Computed values

Ca2PdCuP2 in P-6m2 by HISS → density of states N(E) averaged over approximately EF ± 0.2 eV 0.155 states/eV per atom
HfTiZn2 in P4mm by r²SCAN+SOC → formation enthalpy -0.16 eV/atom
rocksaline MgMoN2, -0.8% axial strain in the [11-20] direction by r²SCAN → lowest optical phonon frequency at Γ (imaginary shown as negative) 124.7 cm^-1, mean κ_lat (T = 300 K) 56.02 W/m-K, in-plane (⊥ c) lattice thermal conductivity at room temperature 68.61 W/m-K, phonon thermal conductivity along the c-axis at room temperature 30.84 W/m-K, direction-averaged lattice contribution to the thermal conductivity at room temperature with every element isotopically pure 68.71 W/m-K
wolframite-type NiMoO4, (010)-plane biaxial strain: +1% by HSE12s (remark: not the ground state) → V/N 10.6 A^3/atom
Mg3ZnO4 in Pmmm, (001)-plane biaxial strain: +1.2% by r²SCANh → theoretical band gap 4.60 eV
Al2PSbO8 in Cmmm by r²SCAN (remark: without LO-TO splitting) → maximum zone-center phonon frequency (no LO-TO splitting) 898 cm^-1
RuCu2 in Immm by MACE-MPA-0 (machine-learned potential) → lowest optical phonon frequency at Γ (imaginary shown as negative) 132.4 cm^-1
Pd3Cu in I4/mmm by LDA → V/N 13.5 A^3/atom
Sr2Ca2Zn2Bi3As in Cm by HSE (remark: doubtful: it includes the strain energy of another functional's geometry) → energy of mixing ΔE_mix (reference states: SrCaZnAs2 and SrCaZnBi2, both in space group Cmc21) 10.72 meV/atom
SnGe3Se3Te in Pm, (001)-plane biaxial strain: -0.8% by MS1 → theoretical band gap 0.47 eV
BaSrZnTeO6 in Cm by r²SCAN → theoretical minimum vertical band gap 1.904 eV
In3AlSb3As in Pmm2 by MACE-MPA-0 (machine-learned potential) → formation enthalpy -0.15 eV/atom
Sc3Ni6ZnIn2 in Immm by AM05 (remark: doubtful: it includes the strain energy of another functional's geometry) → formation enthalpy -0.44 eV/atom
Ba2AlTaO6 in Fm-3m by HSE (remark: doubtful) → hole effective mass (harmonic mean over directions) 1.185 m₀
Zr4TeS3 in Pmm2 by MACE-MPA-0 (machine-learned potential) → GH 71.94 GPa, Hill-averaged Young's modulus 184.2 GPa, maximum zone-centre vibrational frequency of the computational cell 341.8 cm^-1, Poisson's ratio (Hill) 0.280, vL (polycrystal) 6.137 km/s, shear sound speed (polycrystalline) 3.390 km/s
pyrite-type PtN2 by r²SCAN → static k value 19.2
Rb2CaCl2I2 in I4/mmm by HSE → unit-cell edge length a 5.407 angstrom, c-axis lattice parameter 18.81 angstrom, D_calc 3.236 g/cm3, average nearest-neighbor distance 3.110 angstrom, average distance between Cl and its 2 nearest neighbours 2.703 angstrom
Hf2Ge in I4/mcm, +3% uniaxial strain along [100] by r²SCAN → Drude plasma energy ħω_p averaged over directions 3.659 eV, orientation-averaged ρλ product 20.37 10⁻¹⁶ Ω m², elastic strain energy 11.90 meV/atom, uniaxial tensile stress (negative in compression) 6.531 GPa
Ga3AlP2Sb2 in Pmm2 by LDA → V/N 23.6 A^3/atom
ThSe2Cl2 in C2/m by HSE06+D3(BJ) → CBM effective mass 0.38 m₀
KTaN2 in I-42d by PET-MAD-S 1.6 (machine-learned potential) → bulk modulus 53 GPa
RhAsSe in P213, at 5 GPa by PET-OMAD-S (machine-learned potential) → V/N 16.7 A^3/atom
ZrTiSn2C4 in P3m1 by GGA-PBEsol → CBM effective mass 0.48 m₀
CsBaSb in P4/nmm by HSE (remark: doubtful) → hole effective mass (harmonic mean over directions) 1.022 m₀
PdPt3Ag in C2/c by HSE → density of states N(E) averaged over approximately EF ± 0.2 eV 0.893 states/eV per atom
MgZnS2 in Pna21, +1% biaxial strain in the (001) plane, other dimensions held by HSE → theoretical minimum vertical band gap 3.901 eV
ZrMoS4 in Pmmn, +1.2% axial strain in the [100] direction by HSE06+D3(BJ) → elastic strain energy 1.510 meV/atom, uniaxial tensile stress (negative in compression) 2.047 GPa
HPbSI in C2/m by LDA → maximum zone-centre vibrational frequency of the computational cell 2458 cm^-1
LiZrRhSn in F-43m by BEEF-vdW → theoretical minimum vertical band gap 1.774 eV
hexagonal diamond (C) by r²SCAN → V/N 5.7 A^3/atom [experimental value: volume = 5.66 Å³/atom (diffraction)]
CsMgH3 in R-3m by r²SCAN → average high-frequency dielectric constant 3.372, long-wavelength index of refraction (isotropic average) 1.836, double refraction (ne − no) -0.001
MoB in I41/amd by vdW-DF3-opt1 → V/N 10.2 A^3/atom [experimental value: volume = 10.23 Å³/atom (diffraction)]